## H4NiO2BrCl (space group Cm)
PBE results
remark: doubtful
direction-averaged hole mass mh (harmonic mean): 1.331 m_0

## cubic LaAlO3, under biaxial strain of -1% in the (111) plane
rSCAN results
computed bandgap: 3.97 eV
expt.: unstrained LaAlO3 (perovskite): band gap 5.6 eV (d-state bandgap)

## RhCu (space group P-6m2)
CHGNet 0.3.0 (machine-learned potential) results
mean atomic volume: 13.3 Å³ per atom

## Sr3NiIrO6 (space group R-3c)
PBEsol results
remark: doubtful
N(E) within ~0.4 eV of EF: 0.451 states/eV per atom
spin polarization near EF: 0.49 %

## La2ZnTiO6 (space group Fm-3m)
SevenNet-0 (machine-learned potential) results
min. optical phonon freq. at Γ (imag. as negative): -244.6 cm-1

## Ni3S4 (space group Fd-3m), +3% uniaxial strain along [111]
PET-OMat-S (machine-learned potential) results
E_strain: 5.039 meV per atom
longitudinal stress in uniaxial tension (+) or compression (−): 3.791 GPa

## hexagonal PdTe
r2SCAN results
mean atomic volume: 21.8 Å³ per atom
expt.: volume 21.17 Å³/atom (diffraction)

## Pb3ZrTi2O9 (space group P4mm)
HSEsol results
computed bandgap: 2.76 eV